Simulation summary

[HSE06+D3] Hf₂TiSe₆ (C2/m), -0.5% uniaxial deformation along [010]: calculated bandgap energy = 0.6 eV
[HSE06] Nb7Cu (I4/mmm), +5.4% shear strain between [001] and [100]: DOS within ~0.2 eV of EF = 0.811 states/eV per atom
[HSE06+D3(BJ)] NbWZr₂S₈ (P3m1), pressurized to 0.5 GPa: calculated bandgap energy = 0.0 eV
[TM] ordered Sn₀.₅Ge₀.₅S₀.₅Te₀.₅ (Pm), uniaxial ε_[010] = +3%, ε⊥ = 0: CBM effective mass = 0.26 m₀
[rVV10] C₁₀H₃Br₂Cl₂IN₂ (P1), pressurized to 1 GPa (remark: doubtful): harmonic average of the effective mass of holes over crystal directions = 7.118 m₀
[HSE06] Zn3V2O8 (R-3m), -2% biaxial strain in the (0001) plane: unit cell dimension a = 5.897 Å, cell parameter along the c axis = 14.08 Å, mass per unit volume = 5.004 g/cm³, mean nearest-neighbour distance = 1.782 Å, minimum first-shell distance around Zn = 2.038 Å, largest Zn–ligand distance in the first coordination shell = 2.125 Å [observed: unstrained Zn3V2O8 (Cmce): density = 5000 kg/m³]
[PET-OMat-S (machine-learned potential)] HfMoSiC3 (P3m1): lowest optical-branch frequency at the BZ center (negative for an imaginary mode) = 45.40 cm-1
[r2SCAN+D3(BJ)] Hf4ZrS6Se4 (P3m1), at 1 GPa: calculated bandgap energy = 0.8 eV
[MACE-MPA-0 (machine-learned potential)] Fe₂CoPt (P6̄m2): elastic stiffness c44 = 30.46 GPa, Poisson's ratio (Voigt–Reuss–Hill average) = 0.372, speed of sound (longitudinal, polycrystalline) = 4.447 km/s, polycrystalline shear wave velocity = 2.009 km/s, Debye temperature from elastic constants = 286.4 K
[r2SCAN+rVV10] Sn₂GeZnSe₄ (Pm): mean Se-site bond distance (CN = 3) = 2.605 Å
[r2SCAN] HgMg₂S₂Te (P3m1): heat of formation = -1.0 eV/atom
[MACE-MPA-0 (machine-learned potential)] Mg₂HgSSe₂ (Cmc2₁): B0 = 46 GPa
[LAK] NbAu₂Zn (Fm3̄m): DOS within ~0.2 eV of EF = 0.529 states/eV per atom, mean Fermi velocity ⟨vF⟩ = 4.265 10⁵ m/s
[PBEsol] ordered Sr₀.₇₅Ca₀.₂₅Ag₂ (C2), pressurized to 1 GPa: atomic volume = 24 Å³ per atom
[r2SCAN] Al₅GaP₅As (Pmm2): CBM effective mass = 0.32 m₀
[MACE-MPA-0 (machine-learned potential)] Al4Si3GeO14 (R-3m): atomic volume = 9 Å³ per atom
[BEEF-vdW] stannite Cu₂CdSnSe₄, -2% uniaxial deformation along [100]: atomic volume = 26 Å³ per atom [observed: unstrained Cu2CdSnSe4 (I-42m): volume = 24.26 Å³/atom (diffraction)]
[r2SCAN+rVV10] SnGeSe2 (Pmn21): unit cell dimension a = 3.964 Å, b = 11.23 Å, cell parameter along the c axis = 4.574 Å, mass per unit volume = 5.698 g/cm³, mean nearest-neighbour distance = 2.652 Å, minimum first-shell distance around Sn = 2.750 Å
[SCAN+rVV10] Sr₂Nb₃O₈ (C2/m) (remark: doubtful: a missing or small moment may come from starting with too little spin, or none): DOS within ~0.4 eV of EF = 0.303 states/eV per atom
[vdW-DF2] PbAl2S4 (I422): B0 = 36 GPa
[PET-OMat-S (machine-learned potential)] Li₃GaN₂ (Ia3̄), -1% biaxial strain parallel to (110): atomic volume = 9 Å³ per atom [observed: unstrained Li3GaN2 (Ia-3): volume = 9.20 Å³/atom (diffraction)]
[GW (G₀W₀@PBE)] GaAl3B2N6 (P3m1), at 10 GPa: calculated direct band gap = 5.381 eV
[HSE06] Na₂HgMnCl₆ (R3), collinear AFM, moments changing sign from one (101̄1) plane to the next: magnetic moment per atom = 0.0 μB/atom
[MACE-MPA-0 (machine-learned potential)] Mg7Tl (P-6m2): lowest optical-branch frequency at the BZ center (negative for an imaginary mode) = 68.19 cm-1
[PBEsol] V3GeSi5 (I4mm), on the lattice of W3GeSi5: DOS within ~0.2 eV of EF = 0.438 states/eV per atom
[r2SCAN+D3(BJ)-ATM] Y4SeS2 (R-3m): calculated bandgap energy = 0.0 eV
[SevenNet-l3i5 (machine-learned potential)] ordered Mg₁.₅Zn₀.₂₅Cd₀.₂₅IrSi (Cm): heat of formation = -0.5 eV/atom
[PBEsol+DMFT] L12 Ni3Ge (Pm-3m), at 9 GPa: largest long-lived d-shell local moment in the paramagnetic state = 0.073 μ_B, maximum short-time (τ = 0) d-shell moment = 0.997 μ_B, quasiparticle mass enhancement factor m*/mb = 1.506
[PET-OMat-S (machine-learned potential)] MnZnF4 (P-1) (remark: not the ground state): atomic volume = 13 Å³ per atom
[PBEsol] ordered Mn₃Si₀.₅Ge₀.₅C (I4̄2m) (remark: doubtful): atomic volume = 10 Å³ per atom
[LDA] MoCo₂IrSi₅ (Cm): DOS within ~0.2 eV of EF = 0.329 states/eV per atom
[rVV10] C4H8N2O2Se (P-1): calculated direct band gap = 2.271 eV